DFT results

Calculations on D019 Ti3Ga [P6_3/mmc] with DFT-LDA yield a volume of 15.3 Å³ per atom. Measurements on it find a volume of 16.54 Å³/atom (diffraction).